We ran SevenNet-0 (machine-learned potential) on Hf$_5$Co$_3$ [P4/mmm, tetragonal] and found that its lowest optical phonon at the zone centre (negative if imaginary) is 29.78 cm⁻¹. We ran HISS+SOC on ScPdCu [I4mm] and found that its calculated band gap is 0.00 eV. We ran hybrid DFT (HSE06) on Mg$_2$Si [Fm-3m, cubic] (uniaxial strain ∥ [001]: -1.2%) and found that its density is 2.018 g/cm³, its mean distance to the nearest neighbour is 2.737 Å, its shortest distance from Mg to its first shell of neighbours is 2.737 Å, its longest distance from Mg to its first shell of neighbours is 2.737 Å and its mean transverse strain is 0.195 %. Measurements on unstrained Mg2Si (antifluorite, Fm-3m) find a density of 2 g/cm³. When Ge$_2$C [I-4m2, tetragonal] is calculated with hybrid DFT (HSE06), the volume is 15.0 Å³ per atom. When alpha-TiPt is calculated with DFT (r2SCAN), the lattice constant a is 4.603 Å, the lattice constant b is 2.758 Å, the lattice constant c is 4.855 Å, the density is 13.09 g/cm³ and the mean distance to the nearest neighbour is 2.739 Å. In the lab, it shows a = 4.59 Å (powder, X-ray diffraction, on the paper's own axes). When HfSnS$_2$Te$_2$ [P3m1, trigonal] (uniaxial strain ∥ [11-20]: +1%) is calculated with SCAN, the density of states within about 0.2 eV of the Fermi level is 0.201 states/eV per atom. When TaNbW$_2$Mo$_8$ [P-1, triclinic] is calculated with BEEF-vdW, the density of states within about 0.4 eV of the Fermi level is 0.531 states/eV per atom. We ran rVV10 on Sn$_2$TiTe$_6$ [R-3, rhombohedral] (remark: doubtful: it relaxed to a cell whose proportions differ from the given one's by over 8%) and found that its lowest optical phonon at the zone centre (negative if imaginary) is 41.63 cm⁻¹. When RbCl$_2$F [P4/mmm, tetragonal] (uniaxial strain ∥ [100]: +0.5%) is calculated with BEEF-vdW, the energy relative to the unstrained cell is 0.015 meV/atom and the uniaxial stress, positive in tension is 0.122 GPa. We ran MS0 on Ba$_2$SiGeO$_6$ [Fm-3m, cubic] and found that its volume is 11.5 Å³ per atom. When gamma′-GaSe (biaxial ε$_∥$ = -4.5%, (0001) plane) is calculated with HSE06+D3, the calculated band gap is 2.41 eV. Experimentally, unstrained GaSe (layered) has a band gap of 2.05 eV (300 K, direct). When Ti$_2$NiAg [Fm-3m, cubic] is calculated with DFT-PBEsol, the density of states within about 0.2 eV of the Fermi level is 1.675 states/eV per atom, the mean Fermi velocity is 2.303 10⁵ m/s, the elastic constant C11 is 145.0 GPa, the elastic constant C12 is 153.2 GPa and the elastic constant C44 is 25.38 GPa. When ordered HgSe$_{0.8}$Te$_{0.2}$ [R-3m, rhombohedral] is calculated with DFT-PBEsol, the formation energy is -0.10 eV per atom. When CsCoS$_2$ [Immm, orthorhombic] ([001] axis strained by -3.6%, remaining dimensions unchanged) is calculated with DFT-PBEsol, the density of states within about 0.2 eV of the Fermi level is 0.679 states/eV per atom, the spin polarisation near the Fermi level is -31.49 %, the largest spin moment on one atom is 0.456 μB, the energy relative to the unstrained cell is 3.113 meV/atom and the uniaxial stress, positive in tension is -1.107 GPa. We ran PET-OMat-S (machine-learned potential) on BiBr2I4InK2 [P1] and found that its formation energy is -1.10 eV per atom. When BeO [F-43m, cubic] (biaxial ε$_∥$ = -1.5%, (001) plane) is calculated with hybrid DFT (HSE06), the calculated band gap is 8.58 eV. Experiment gives unstrained BeO (wurtzite, P63mc) a band gap of 10.6 eV. We ran hybrid DFT (HSE06) on Pb2Si2CGe3 [Cm] and found that its volume is 22.7 Å³ per atom. When CrGeS$_2$ [R-3m, rhombohedral] (keeping the CrSnS$_2$ lattice) is calculated with DFT (r2SCAN), the lowest optical phonon at the zone centre (negative if imaginary) is -102.1 cm⁻¹. When TaIrCu [Cmcm, orthorhombic] is calculated with OFR2, the formation energy is -0.42 eV per atom. When delafossite YCuO2 [R-3m] (+2% uniaxial strain along [11-20]) is calculated with DFT (r2SCAN), the static dielectric constant is 10.6. When Sn$_5$GeSiC [Pm, monoclinic] is calculated with PET-OMAD-S (machine-learned potential), the shear modulus (Hill average) is 21.36 GPa, the Young's modulus (Hill average) is 56.81 GPa, the highest zone-centre vibration of the computed cell is 602.6 cm⁻¹, the Poisson's ratio (Hill average) is 0.330, the longitudinal speed of sound in a polycrystal is 3.850 km/s and the transverse speed of sound in a polycrystal is 1.940 km/s. We ran DFT-PBEsol on HfAsSb [P4/nmm, tetragonal] and found that its density of states within about 0.2 eV of the Fermi level is 0.331 states/eV per atom, its shear modulus (Hill average) is 37.38 GPa, its Young's modulus (Hill average) is 100.1 GPa, its elastic constant C11 is 158.0 GPa, its elastic constant C12 is 114.2 GPa and its elastic constant C13 is 51.80 GPa. We ran HSE12 on SnBiSe$_3$ [R-3, rhombohedral] and found that its calculated smallest direct gap is 0.694 eV. We ran vdW-DF-C09 on AlPN$_2$ [P-4m2, tetragonal] and found that its density of states within about 0.2 eV of the Fermi level is 0.240 states/eV per atom and its mean Fermi velocity is 8.202 10⁵ m/s. When MgPt$_5$P [P4/mmm, tetragonal] is calculated with r2SCAN+SOC, the density of states within about 0.2 eV of the Fermi level is 0.411 states/eV per atom. When RuO2 [P42/mnm] is calculated with rSCAN, the calculated band gap is 0.00 eV. In experiments on RuO2 (P42/mnm), the band gap is 0 eV (rutile, metallic, no gap). When Ca$_3$BiBrCl$_2$ [P4/mmm, tetragonal] is calculated with vdW-DF2, the hole mass (harmonic mean over directions) is 0.324 m_e, the shear modulus (Hill average) is 19.49 GPa, the Young's modulus (Hill average) is 48.41 GPa, the elastic constant C11 is 70.71 GPa and the elastic constant C12 is 10.55 GPa. We ran DFT (r2SCAN) on Cs2CaCdP2 [P-4m2] and found that its volume is 31.9 Å³ per atom. We ran hybrid DFT (HSE06) on tetragonal PbO (uniaxial strain ∥ [100]: -0.8%) and found that its calculated smallest direct gap is 3.273 eV. Experimentally, unstrained PbO (P4/nmm) has a smallest direct gap of 2.84 eV (300 K, optical absorption). When InGaPSb [Pmm2, orthorhombic] is calculated with hybrid DFT (HSE06), the longest distance from Sb to its first shell of neighbours is 2.764 Å. When alpha-Bi$_2$SeO$_5$ (biaxial ε$_∥$ = +4.5%, (001) plane) is calculated with r2SCAN+D3(BJ), the longest distance from Se to its first shell of neighbours is 1.727 Å and the strain normal to the (001) plane is -2.105 %. We ran MACE-MPA-0 (machine-learned potential) on Ta5TiC3 [P3m1] and found that its bulk modulus is 259 GPa.